Simulation summary

Calculations on ordered In0.5Ga0.5N (space group R3m) with DFT (PBEsol) yield a calculated band-gap energy of 0.2 eV. In the lab, In0.5Ga0.5N (alloy, wurtzite, P63mc) shows a band gap of 1.75 eV (film, 295 K, optical absorption).

With PW91, we obtain for c-BN (under biaxial strain of +1% in the (111) plane) a calculated band-gap energy of 4.5 eV. When unstrained BN (cubic, F-43m) is measured, the band gap is 6.4 eV.

With DFT (PBEsol), we obtain for AlB2N2P (space group P3m1) (+1.5% biaxial strain in (0001), no Poisson relaxation) (remark: doubtful: the gap is so narrow that the bands may be crossed or inverted) a calculated band-gap energy of 0.0 eV.

Calculations on Cs2AgYCl6 (cesium silver yttrium chloride) (space group Fm-3m) with PBE0@PBE yield a calculated band-gap energy of 6.2 eV.